When zinc-blende InSb (F4̄3m, cubic) ((001) biaxial strain, ε = +2%) is calculated with PBEsol, the V/N is 35.3 Å3/atom. In the lab, unstrained InSb (F-43m) shows a volume of 33.98 Å³/atom (diffraction).